Na6Te2O8FCl [No. 225] was studied in PBEsol, where its average volume per atom equals 17.2 Å³/atom. Measurements on SiC (P3m1) find a volume of 10.34 Å³/atom (diffraction). Within PBE, 19H-SiC is found to have an average volume per atom of 10.5 Å³/atom.